Calculated properties

orthorhombic ordered PbS₀.₅Se₀.₅ (Pmm2, orthorhombic), neutral S on the Se site (SSe), 32 atoms per supercell / DFT (PBEsol) / calculated energy of the lowest unoccupied state relative to the highest occupied state: 0.171 eV / calculated max. energy gap near E_F: 0.276 eV [experiment: undoped PbS0.5Se0.5 (alloy, Fm-3m): band gap 0.33 eV (300 K)]
Ti2GaSi, (010) film, about 10 Å thick (on the ordered crystal's own axes) / MS2 / calculated VBM–CBM gap: 0.00 eV
hexagonal La₂O₃, (0001)-oriented surface, 18.1 Å thick film / DFT-LDA / surface energy: 0.96 J m-2
orthorhombic TlZn₃ (Immm, orthorhombic) / DFT (PBEsol) / mass density: 8.979 g cm⁻³ / average distance from each atom to its closest neighbor: 2.678 Å / a: 2.865 Å / b: 5.277 Å / unit-cell parameter c: 9.801 Å / average nearest-neighbor distance around Tl (CN = 12): 3.072 Å
cubic NiPS (P2₁3, cubic) / DFT (PBE) / N(E) within ~0.4 eV of E_F: 0.519 states/eV per atom
rhombohedral Sc₂In₂AlGa₃O₁₂ (R3, rhombohedral) / DFT-LDA (remark: doubtful: it includes the strain energy of another functional's geometry) / E_f: -2.64 eV/atom
orthorhombic Hf₂As₂BrI (Pmm2, orthorhombic), sheet, 1-layer / PBE+D3(BJ) (remark: doubtful) / work function Φ: 5.04 eV
monoclinic YSc₂N₃ (C2/m, monoclinic), Al dopant on a Sc site (AlSc), 1-in-10 replacement / DFT (PBEsol) / substitutional energy: 2.59 eV
monoclinic InAl₃AsBi₃ (Cm, monoclinic), (010)-oriented surface, 6.6 Å thick film / DFT (PBEsol) / average distance from each atom to its closest neighbor: 2.639 Å / slab thickness between the outermost nuclei: 5.353 Å / shortest interatomic distance d_min: 2.448 Å
hexagonal GaTe, sheet, 2-layer slab / PBE+D3(BJ) / electron affinity: 4.06 eV
alpha-WSi₂, (110)-oriented surface, 9.1 Å thick film / DFT (PBE) / surface energy: 2.25 J m-2
MgTe, (11-20) film, about 9 Å thick, with Se for the outermost Te / HSE06 hybrid DFT / IP: 6.66 eV
tetragonal Cu₂GaAlS₄ (I4̄, tetragonal), neutral missing Al atom (VAl), vs. pure elements, 32 atoms/cell / DFT (PBE) / energy of formation: 3.82 eV
1T-SnSe₂, sheet, 2-layer slab / PBE+D3 / IP: 5.95 eV
orthorhombic TaNb₂AlCN₃ (Pmm2, orthorhombic) / DFT (PBEsol) (remark: doubtful: it includes the strain energy of another functional's geometry) / E_f: -0.96 eV/atom
orthorhombic AlGa₂N₃ (Imm2, orthorhombic), (100)-oriented surface, 9.5 Å thick film / HSE06@PBE / electron affinity: 3.37 eV